LaHfNO2 (Pmma, no. 51), at 9 GPa by revTPSS -> calculated minimum direct band gap 1.246 eV [experiment: LaHfNO2 (Pnma) at ambient pressure: band gap = 3.35 eV]